Computed values

When rhombohedral Al3 O8 Sc1 Zn2 (No. 166) (-0.8% biaxial strain in the (0001) plane) is calculated with WC, the volume is 10.0 Å³ per atom. We ran PET-MAD-S 1.6 (machine-learned potential) on orthorhombic Ge7 Pb1 (No. 25) and found that its volume is 25.2 Å³ per atom. We ran DFT (PBEsol) on hexagonal Au2 La1 (No. 191) and found that its volume is 23.3 Å³ per atom. We ran PET-OMAD-S (machine-learned potential) on monoclinic ordered W₀.₄Mo₀.₆ (No. 12) (+2% uniaxial strain along [001]) and found that its volume is 15.6 Å³ per atom. When Al4P3As (I-42m) (-0.5% biaxial strain in the (001) plane) is calculated with MACE-MPA-0 (machine-learned potential), the volume is 21.2 Å³ per atom. We ran CHGNet 0.3.0 (machine-learned potential) on monoclinic Ge2 N2 O1 (No. 9) (+1% uniaxial strain along [010]) and found that its volume is 13.7 Å³ per atom. As measured, unstrained Ge2 N2 O1 (Cmc21) has a volume of 13.68 Å³/atom (diffraction). When rhombohedral C4 Nb2 Ta1 V1 (No. 160) (+1% uniaxial strain along [0001]) is calculated with DFT (PBE), the volume is 10.8 Å³ per atom. When tetragonal Al6 Cu1 Pt2 (No. 139) (-0.75% biaxial strain in the (001) plane) is calculated with MACE-MPA-0 (machine-learned potential), the volume is 16.9 Å³ per atom. We ran PW91 on IrNi7Si8 (Cm) (at 4 GPa) and found that its volume is 12.4 Å³ per atom. When Cs2Se (Pnma) (started as Pnma) is calculated with r2SCAN meta-GGA, the volume is 44.9 Å³ per atom. We ran DFT (PBE) on rhombohedral ordered HgS₀.₅Se₀.₅ (No. 166) and found that its volume is 23.0 Å³ per atom. We ran DFT (PBEsol) on delafossite CuInO2 (R-3m) and found that its volume is 13.7 Å³ per atom. In the lab, it shows a volume of 13.60 Å³/atom (diffraction). We ran DFT (PBEsol) on hexagonal Ge1 Ti1 W1 (No. 189) and found that its volume is 15.4 Å³ per atom. We ran PET-OMat-S (machine-learned potential) on tetragonal perovskite BaTiO₃ (-1% biaxial strain in the (001) plane) and found that its volume is 13.6 Å³ per atom. Experimentally, unstrained BaTiO3 (P4mm) has a volume of 12.81 Å³/atom (298 K, diffraction). We ran DFT (PBEsol) on tetragonal Ba3 Nb1 O7 Rh1 (No. 107) (+2.4% biaxial strain in the (100) plane) and found that its volume is 15.2 Å³ per atom. When zincblende ZnS (No. 216) (-0.75% biaxial strain in the (110) plane) is calculated with PET-OMat-S (machine-learned potential), the volume is 20.0 Å³ per atom. Experimentally, unstrained ZnS (F-43m) has a volume of 19.84 Å³/atom (diffraction). When β-Si₃N₄ is calculated with GFN1-xTB (tight binding), the volume is 11.3 Å³ per atom. Experiment gives it a volume of 10.39 Å³/atom (150 K, diffraction). We ran DFT (PBE) on tetragonal Cu3 Fe2 Ni5 (No. 123) and found that its volume is 11.5 Å³ per atom. We ran PET-OMat-S (machine-learned potential) on trigonal Ag5 Ni4 Sn3 (No. 156) (at 1.5 GPa) and found that its volume is 16.2 Å³ per atom. When Mg3FeSi2O8 (Pmc21) is calculated with MACE-MPA-0 (machine-learned potential), the volume is 11.0 Å³ per atom. When ThIr5 (P6/mmm) is calculated with DFT (PBEsol), the volume is 17.3 Å³ per atom. Experiment gives it a volume of 17.51 Å³/atom (diffraction). When monoclinic ordered NiGe₀.₁₂₅Si₀.₈₇₅ (No. 6) is calculated with DFT (PBEsol), the volume is 12.0 Å³ per atom. When orthorhombic Bi1 Li2 O4 Sb1 (No. 51) is calculated with SevenNet-l3i5 (machine-learned potential), the volume is 13.8 Å³ per atom. When rhombohedral Al1 Ga1 In2 O6 (No. 146) is calculated with r2SCAN meta-GGA, the volume is 10.8 Å³ per atom. When tetragonal Ba1 Cl1 Mg1 P1 (No. 129) is calculated with MACE-MPA-0 (machine-learned potential), the volume is 26.8 Å³ per atom. When CuAu-ordered Ga₀.₅Al₀.₅As (No. 115) (+3% uniaxial strain along [100]) is calculated with r2SCAN+D4, the volume is 22.9 Å³ per atom. We ran DFT (PBE) on hexagonal Mo1 N2 Nb1 (No. 187) and found that its volume is 10.4 Å³ per atom. We ran DFT (PBEsol) on defect chalcopyrite ZnIn₂Se₄ and found that its volume is 26.5 Å³ per atom. Experiment gives it a volume of 26.60 Å³/atom (diffraction). We ran PET-OMat-S (machine-learned potential) on rhombohedral ordered Sc₀.₇₅In₀.₂₅N (No. 166) and found that its volume is 11.9 Å³ per atom. When orthorhombic O4 Sn1 W1 (No. 52) (-2.4% biaxial strain in the (010) plane) is calculated with r2SCAN meta-GGA, the volume is 13.3 Å³ per atom. When unstrained O4 Sn1 W1 (Pnna) is measured, the volume is 13.65 Å³/atom (diffraction). When orthorhombic Co1 Mn1 Ni2 (No. 47) (-3% uniaxial strain along [001]) is calculated with CHGNet 0.3.0 (machine-learned potential), the volume is 10.9 Å³ per atom. When monoclinic Re1 S4 W1 (No. 6) is calculated with PBE+D3(BJ), the volume is 17.8 Å³ per atom.